First-principles data

ordered Zr₀.₈Ti₀.₂O₂ (#71) was studied in DFT (PBEsol) (remark: doubtful), where its harmonic mean of the directional hole effective masses equals 0.688 mₑ. B1 cesium bromide was studied in GW (G₀W₀@PBE), where its calculated electronic band gap equals 6.66 eV. Measurements on CsBr (Pm-3m) find a band gap of 7.3 eV. A sheet of WMoO6 (-0.75% biaxial strain in its plane) was studied in DFT (PBEsol) (remark: doubtful), where its E_vac − E_CBM equals 7.14 eV. Within DFT (PBE), MnPtGa (#216) (remark: not the ground state) is found to have a volume of 18.1 A^3/atom. Experiment gives MnPtGa (P63/mmc) a volume of 15.08 Å³/atom (diffraction). Within PET-OMat-S (machine-learned potential), AgInSTe (#24) is found to have a volume of 29.8 A^3/atom. Within vdW-DF-C09, Ca₂BiTaO₆ (#14) is found to have a volume of 13.9 A^3/atom. C15 CaAl2 (Fd-3m) was studied in DFT (PBEsol), where its electronic DOS in a window of about ±0.2 eV centered on the Fermi energy equals 0.474 states/eV per atom. octalithium stannate (#148) (P = 9 GPa) was studied in DFT (PBEsol), where its a equals 5.316 Å, its lattice parameter c equals 14.89 Å, its mass density equals 3.693 g/cm3, its mean NN distance equals 1.869 Å and its average distance from the Sn site to its 6 nearest neighbors equals 2.069 Å. Measurements on Li8SnO6 (R-3) at ambient pressure find a = 5.46, c = 15.28 Å (X-ray diffraction). Within PBE+D3(BJ), Ag₂Sn₃ (#164) is found to have a formation energy of 0.10 eV/atom. Within AM05, strontium hafnate (#74) (uniaxial strain ∥ [100]: +1%) is found to have a ΔE vs. the undeformed cell of 1.042 meV per atom and a σ_uniaxial (tensile > 0) of 2.447 GPa. ordered PbHf₀.₅Ti₀.₅O₃ (#160) was studied in DFT (PBEsol), where its calculated electronic band gap equals 2.57 eV. NbWSi₄ (#12) was studied in PET-OMAD-S (machine-learned potential), where its bulk elastic modulus equals 185 GPa. Cd₃Hg₃S₅Se (#156) (-1% (0001) biaxial strain) was studied in DFT (r2SCAN), where its a equals 4.172 Å, its lattice parameter c equals 20.79 Å, its mass density equals 6.246 g/cm3, its mean NN distance equals 2.560 Å, its shortest bond length from S to its first coordination sphere equals 2.543 Å and its maximum first-shell bond length around sulfur equals 2.567 Å. Ta2S5 (C2/m) (at 2 GPa) was studied in r2SCANh, where its calculated electronic band gap equals 0.00 eV. MgSn₃O₄ (#99) was studied in DFT (LDA) (remark: doubtful: it includes the strain energy of another functional's geometry), where its formation energy equals -1.75 eV/atom. Within hybrid DFT (HSE06), WO2 (Pa-3) is found to have a calculated electronic band gap of 0.00 eV.